First-principles data

## CuSeS [No. 198]
DFT-PBE results
volume: 18.0 Å³ per atom

## Zn3CuYTe5 [No. 156]
DFT-r2SCAN results
volume: 28.4 Å³ per atom

## ordered Ba0.45Sr0.55O [No. 166]
DFT-r2SCAN results
calculated least direct gap: 3.06 eV

## HgPbF3 [No. 139]
DFT-HSE06 results
calculated band gap: 2.96 eV

## In2ZnBr4 [No. 132]
r2SCAN+rVV10 results
magnetic moment: 0.00 μB per atom

## Th2La3Te4I2 [No. 166]
vdW-DF3-opt2 results
formation energy: -1.35 eV per atom

## FeLi2CsF6 [No. 166]
r2SCAN+U results
remark: the magnetic order is undecided
magnetic moment: 0.00 μB per atom

## SnIr2La4Ba [No. 140]
DFT-PBE results
density: 8.22 g/cm³
energy above competing phases: 86 meV/atom
cohesive energy: 5.16 eV/atom
states at Fermi level: 1.18 per eV per atom

## TlCa2LuO5 [Cmc21]
DFT-r2SCAN results
volume: 13.8 Å³ per atom

## ThCl2F2 [No. 63]
r2SCAN+rVV10 results
bulk modulus: 38 GPa

## MgSO4 [No. 31]
DFT-HSE06 results
volume: 10.8 Å³ per atom
measured: MgSO4 (Pnma): volume 11.39 Å³/atom (300 K, diffraction)

## CsTl4I5 [C2/m]
DFT-PBE results
formation energy: -0.83 eV per atom